First-principles data

V₄CrFe intermetallic (space group #123), +2% isotropic strain within the (001) plane by BEEF-vdW (remark: without LO-TO splitting) => highest zone-center phonon frequency 326 cm⁻¹
YNiBi intermetallic (space group #194) by DFT (LDA) (remark: without LO-TO splitting) => highest zone-center phonon frequency 224 cm⁻¹
Mg₅PdZn intermetallic (space group #123) by DFT-PBEsol (remark: without LO-TO splitting) => highest zone-center phonon frequency 292 cm⁻¹
PtRh2 (space group I4/mmm) by PET-MAD-S 1.6 (machine-learned potential) (remark: without LO-TO splitting) => highest zone-center phonon frequency 221 cm⁻¹
Mg3Cd2Se5 (space group I-4m2) by DFT-PBEsol (remark: without LO-TO splitting) => highest zone-center phonon frequency 315 cm⁻¹
potassium lutetium bismuth oxide (K₃LuBi₂O₈) (space group #164) by DFT-PBEsol (remark: without LO-TO splitting) => highest zone-center phonon frequency 731 cm⁻¹
magnesium mercury selenide (MgHgSe₂) (space group #115), +1.2% isotropic strain within the (001) plane by DFT-HSE06 (remark: without LO-TO splitting) => highest zone-center phonon frequency 274 cm⁻¹
monoclinic barium bismuthate (space group #12) by DFT-r2SCAN (remark: without LO-TO splitting) => highest zone-center phonon frequency 515 cm⁻¹ [expt.: highest zone-centre phonon = 565 cm⁻¹ (breathing-distorted perovskite, Raman scattering)]